Within MACE-MPA-0 (machine-learned potential), monoclinic La2PtGa (P21/m, no. 11) is found to have a volume of 26.6 A^3/atom.

Within HSE06, monoclinic Ca2RhF8 (C2/m, no. 12) is found to have a volume of 13.6 A^3/atom.

Ra4TeSH4 (Cmmm) was studied in r2SCAN0, where its volume equals 27.4 A^3/atom.

rhombohedral CuP2BiSe6 (R-3, no. 148) was studied in PET-OMAD-S+D3(BJ) (machine-learned potential), where its volume equals 22.6 A^3/atom. Experimentally, CuP2BiSe6 (P-31c) has a volume of 24.57 Å³/atom (293 K, diffraction).

orthorhombic Ba3PbO4 (Amm2, no. 38) was studied in SevenNet-l3i5+D3(BJ) (machine-learned potential), where its volume equals 21.0 A^3/atom.

Within r²SCAN, tetragonal TaRhNiZn (I-4m2, no. 119) is found to have a volume of 13.7 A^3/atom.

Within PBEsol, rhombohedral ordered Rb2Se0.5Te0.5 (R-3m, no. 166) is found to have a volume of 45.9 A^3/atom.

Within HSE06, tetragonal AgZn2GaO4 (I-42m, no. 121) is found to have a volume of 12.7 A^3/atom.

Within HSEsol, monoclinic Au2Ag2Sn (C2/c, no. 15) is found to have a volume of 17.9 A^3/atom.

cubic RuCoGaGe (F-43m, no. 216) was studied in r²SCAN, where its volume equals 12.7 A^3/atom.

Within r2SCAN+rVV10, NaScS2 (R-3m) is found to have a volume of 19.8 A^3/atom.

tetragonal AcOCl (P4/nmm, no. 129) was studied in HSE06, where its volume equals 21.4 A^3/atom. In experiments on it, the volume is 21.31 Å³/atom (diffraction).

trigonal Co6PdNi (P3m1, no. 156) was studied in SevenNet-0 (machine-learned potential), where its volume equals 11.6 A^3/atom.

Within r²SCAN, orthorhombic Ca3Pt3NiPd2Ge6 (F222, no. 22) is found to have a volume of 18.4 A^3/atom.

Within PBEsol, orthorhombic TaNbCo (Fmmm, no. 69) is found to have a volume of 15.1 A^3/atom.

orthorhombic Ga5Sb3Se3 (Pmm2, no. 25) was studied in LDA, where its volume equals 26.8 A^3/atom.

tetragonal PtIn2 (I4/mcm, no. 140) was studied in PET-OMat-S (machine-learned potential), where its volume equals 21.1 A^3/atom. In the lab, PtIn2 (Fm-3m) shows a volume of 21.48 Å³/atom (diffraction).

Within MS-B86bl, orthorhombic HgSiS (Pmn21, no. 31) (remark: doubtful: it relaxed to a cell whose proportions differ from the given one's by over 8%) is found to have a volume of 24.4 A^3/atom.

Within PET-MAD-S 1.6 (machine-learned potential), orthorhombic BaRhCuSn2 (F222, no. 22) is found to have a volume of 24.3 A^3/atom.

Within PET-OMat-S (machine-learned potential), orthorhombic Ba2PN3 (Cmcm, no. 63) is found to have a volume of 17.7 A^3/atom.

Within WC, tetragonal Ba2La4Sb3O2 (I4/mmm, no. 139) is found to have a volume of 29.9 A^3/atom.

ZnCd5SnO8 (Immm) was studied in r²SCAN, where its volume equals 13.4 A^3/atom.

cubic InSnSb (F-43m, no. 216) was studied in PET-OMat-S (machine-learned potential), where its volume equals 33.7 A^3/atom.

Within PET-OMat-S (machine-learned potential), tetragonal Ti3MnPd4 (P4/mmm, no. 123) is found to have a volume of 15.1 A^3/atom.

Within r²SCAN, triclinic ordered Ni2BiSbAs0.5P1.5 (P1, no. 1) is found to have a volume of 17.7 A^3/atom.

hexagonal MoNi2 (P6/mmm, no. 191) was studied in PBEsol, where its volume equals 11.9 A^3/atom.

tetragonal Sc5Sb4S (I4/mmm, no. 139) was studied in r²SCAN, where its volume equals 24.0 A^3/atom.

orthorhombic Ta2NbW6Al3 (Immm, no. 71) was studied in PET-OMAD-S (machine-learned potential) (remark: doubtful: it relaxed to a cell whose proportions differ from the given one's by over 8%), where its volume equals 15.9 A^3/atom.

Within MACE-MPA-0+D3(BJ) (machine-learned potential), orthorhombic SrCaZnP2 (Cmc21, no. 36) is found to have a volume of 22.3 A^3/atom.

Within PBEsol, hexagonal Pd3Ga (P63/mmc, no. 194) is found to have a volume of 14.4 A^3/atom.

Within MACE-MPA-0 (machine-learned potential), MoTaAs3 (C2/m) is found to have a volume of 18.2 A^3/atom.

Within PET-OMAD-S (machine-learned potential), monoclinic In6Ga2Bi (C2/m, no. 12) is found to have a volume of 24.7 A^3/atom.